DFT results

r2SCAN meta-GGA gives La2Mo3O12 (#113) a theoretical least direct gap of 4.17 eV. Measurements on La2Mo3O12 (crystalline La2Mo3O12 with isolated MoO4 tetrahedra, C2/c) find a band gap of 3.6 eV (powder, diffuse reflectance).